Simulation summary

- Ge in P43212: PET-OMat-S (machine-learned potential) volume 22 Å³ per atom [experiment: volume 20.45 Å³/atom (diffraction)]
- rhombohedral ordered Cd$_{0.5}$Zn$_{0.5}$Se in No. 160: AM05 volume 26 Å³ per atom
- trigonal NbSiC$_2$ in No. 156: PBE volume 12 Å³ per atom
- tetragonal NiIrSr$_2$O$_6$ in No. 87, pressurized to 12 GPa: MACE-MPA-0 (machine-learned potential) volume 12 Å³ per atom